DFT results

ordered In<sub>0.5</sub>Ga<sub>0.5</sub>N in P3m1, P3m1 order with 12% unlike pairs; PET-OMat-S (machine-learned potential); volume 13.9 Å³/atom
VY<sub>2</sub>As<sub>2</sub>O<sub>2</sub> in P-6m2, at 2.5 GPa; r2SCAN meta-GGA (remark: doubtful); volume 17.4 Å³/atom
ordered Mg<sub>0.5</sub>Zn<sub>0.5</sub>TiO<sub>3</sub> in R3; rigid-ion Morse (force field); volume 10.5 Å³/atom
BiRuSc<sub>2</sub>O<sub>6</sub> in R3; SevenNet-0 (machine-learned potential); volume 12.7 Å³/atom
Sn₃SSeTe in P3m1; PET-MAD-S 1.6 (machine-learned potential); volume 28.6 Å³/atom
θ-Al<sub>2</sub>O<sub>3</sub>; rigid-ion Morse (force field); volume 8.9 Å³/atom; vs experiment: volume 9.37 Å³/atom (diffraction)
ordered Ga<sub>0.5</sub>Al<sub>1.5</sub>O<sub>3</sub> in R-3, +1% biaxial strain in the (0001) plane; MACE-MPA-0+D3(BJ) (machine-learned potential); volume 9.6 Å³/atom
ordered Zr<sub>0.5</sub>Ti<sub>0.5</sub>S<sub>2</sub> in P4/nbm; MACE-MPA-0+D3(BJ) (machine-learned potential); volume 19.1 Å³/atom
ordered Sn<sub>0.25</sub>Ge<sub>0.25</sub>Si<sub>0.5</sub>O<sub>2</sub> in Pm, -2% biaxial strain in the (001) plane; rigid-ion Morse (force field); volume 9.2 Å³/atom
Na<sub>3</sub>SbS<sub>4</sub> in I-43m; PET-MAD-S 1.6 (machine-learned potential); volume 22.9 Å³/atom; vs experiment: Na3SbS4 (P-421c): volume 23.39 Å³/atom (diffraction)
V2Mo2O11 in R-3m; PBE+D3(BJ); volume 14.1 Å³/atom
VTaSe<sub>5</sub> in I4mm; GGA-PBE; volume 37.9 Å³/atom
HgZnSe2 in P63mc; Stillinger-Weber (force field); volume 25.3 Å³/atom
α-AlNaO<sub>2</sub> in R-3m, +1% uniaxial strain along [1-100]; PBE+D3; volume 9.5 Å³/atom
Cu<sub>2</sub>PBr in P-6m2; optB88-vdW; volume 21.5 Å³/atom
Ni<sub>4</sub>CoSi<sub>10</sub> in C2/m, +3% uniaxial strain along [010]; GGA-PBE; volume 13.4 Å³/atom